PBE predicts that an indium-on-magnesium substitution (In_Mg) in B2 AgMg (1 in 16) has a ΔE_sub of 0.3 eV.
HSE06 predicts that the (111) cuprite Cu2O surface (10.0 Å film) has a calculated band-gap energy of 1.9 eV. In the lab, bulk Cu2O (cuprite, cubic Pn-3m) shows an optical gap of 2.0 eV (single crystal, 300 K, Cu K-edge RIXS).